Computed values

orthorhombic ZrSn2SiO8 (Cmm2, orthorhombic) | HSE06@PBE | theoretical E_gap 3.82 eV
ScAu2 (I4/mmm) | rSCAN | theoretical E_gap 0.00 eV
tetragonal NaAgB2Se4 (I422, tetragonal) | HSE06@PBE | theoretical E_gap 1.58 eV
hexagonal WS2 (P6_3/mmc, hexagonal), (0001) biaxial strain, ε_∥ = +2.4%, ε_⊥ = 0 | HSE06@PBE | theoretical E_gap 1.33 eV [experiment: unstrained WS2 (2H, P63/mmc): band gap = 1.3 eV (bulk)]
HfSi5N8 (Pm) | HSE06@PBE | theoretical E_gap 4.44 eV
Ga4TeSe3 (P3m1) | HSE06@PBE | theoretical E_gap 0.84 eV
orthorhombic ordered Zr0.5Ti0.5N (Pmmn, orthorhombic) | rSCAN | theoretical E_gap 0.00 eV
trigonal ordered FeSe0.25Te0.75 (P3m1, trigonal), same cell size and shape as Mn4SeTe3 | DFT (PBE) | theoretical E_gap 0.00 eV
half-Heusler ScNiSb (F-43m) | HSE06 hybrid DFT | theoretical E_gap 0.42 eV [experiment: band gap = 0.38 eV (Arrhenius fit of resistivity)]
orthorhombic ordered W0.5Mo0.5N (Pmm2, orthorhombic), [010]–[100] shear strain: +2.25% | AM05 | theoretical E_gap 0.00 eV
monoclinic AuHgPbP2 (Cm, monoclinic), -3.6% uniaxial deformation along [001], cell otherwise fixed | DFT (PBEsol) | theoretical E_gap 0.00 eV
tetragonal NiAgSi4 (P4/mmm, tetragonal) | DFT (PBEsol) | theoretical E_gap 0.00 eV
cubic Ge3N4 (I-43d, cubic) | PBE0@PBE | theoretical E_gap 3.70 eV
tetragonal NiSi3P4 (I-42m, tetragonal), uniaxially strained by +4.5% along [110] | SCAN (remark: doubtful: the gap is so narrow that the bands may be crossed or inverted) | theoretical E_gap 0.12 eV
rhombohedral NiCu3 (R-3m, rhombohedral), -1% (0001) biaxial strain | DFT-LDA | theoretical E_gap 0.00 eV [experiment: unstrained Cu0.75Ni0.25 (alloy, Fm-3m): band gap = 0 eV (metallic, no gap)]
trigonal Na2LiGa3S3Se3 (P31m, trigonal), ordered P31m structure with 67% unlike-atom pairs | HSEsol | theoretical E_gap 1.72 eV